DFT results

When Ca3AgO4 (Pm-3m) is calculated with r2SCAN, the ΔEf is -2.48 eV/atom. When Ba3GeO (Pnma) is calculated with HSE06, the computed E_gap is 0.64 eV. Measurements on Ba3GeO (Pnma) find a band gap of 0.58 eV (orthorhombic inverse perovskite, ceramic, 300 K, diffuse reflectance). When Ni4B2S6O25 (P-3) is calculated with r2SCAN+U (remark: the magnetic order is undecided), the magnetization M is 0.22 μB/atom. We ran r2SCAN on Cd2ZnSe3 (Imm2) and found that its ΔEf is -0.78 eV/atom. We ran r2SCAN+rVV10 on CaLa2In3 (P-3m1) and found that its ΔEf is -0.62 eV/atom. We ran r2SCAN on Sr4Pd5ZnP6 (C2/m) and found that its bulk modulus is 89 GPa. We ran DD-RSH-CAM on alpha-Al2O3 (R-3c) and found that its offset of the lowest direct gap above the band gap calculated with DD-RSH-CAM is 0.00 eV. We ran HSE06 on Sr2Sb2O7 (Imma) (remark: without LO-TO splitting) and found that its highest phonon wavenumber at q = 0 (without LO–TO splitting) is 793 cm^-1. When MgZn7O8 (P3m1) is calculated with r2SCAN+rVV10, the hydrostatic piezoelectric coefficient dh is 0.4 pC/N, the algebraically smallest principal piezoelectric strain constant under a polar-axis field is -6.5 pC/N, the highest piezoelectric charge constant in shear is 18.5 pC/N and the maximum thickness-shear electromechanical coupling coefficient k² is 17.6 %. When Zn3PBr2Cl (Pm) is calculated with HSEsol, the clamped-ion dielectric permittivity ε(∞) is 4.23, the lowest zone-center optical phonon frequency is 48 cm^-1 and the highest Γ-point phonon frequency including LO–TO splitting is 424 cm^-1. We ran r2SCAN on chalcopyrite MgSiAs2 (I-42d) and found that its lattice contribution to the thermal conductivity along a at 300 K (Boltzmann transport, r2SCAN functional) is 20.92 W/(m K), its component of the lattice thermal conductivity tensor along b at 300 K (DFT-r2SCAN, BTE) is 20.92 W/(m K), its phonon thermal conductivity along the c axis at 300 K from r2SCAN Boltzmann transport calculations is 21.35 W/(m K), its r2SCAN BTE mean free path Λ50 at 50% thermal conductivity accumulation at 300 K is 232.0 nm, its isotope-pure κph at T = 300 K, averaged over directions (BTE, r2SCAN) is 21.30 W/(m K) and its four-phonon contribution to the total scattering rate of heat-carrying phonons at 300 K (r2SCAN) is 10.8 %. When the Ac5Pt2O12 (10-1) surface (C2/m) is calculated with r2SCAN, the E_surf is 0.93 J m-2. We ran r2SCAN on the Ti5GeSi2 (001) surface (Cmcm) and found that its E_surf is 2.05 J m-2. We ran r2SCAN on the (110) surface of Ti5SiSb2 (I4/mcm) and found that its E_surf is 1.46 J m-2. When Sm3AuO6 (P-1) is calculated with HSE06, of the electrons alone, at long wavelengths, the n_max − n_min is 0.263 and the refr. index is 2.091. When Ca2Cu3Ga6 (P-62m) is calculated with r2SCAN, the ΔEf is -0.35 eV/atom.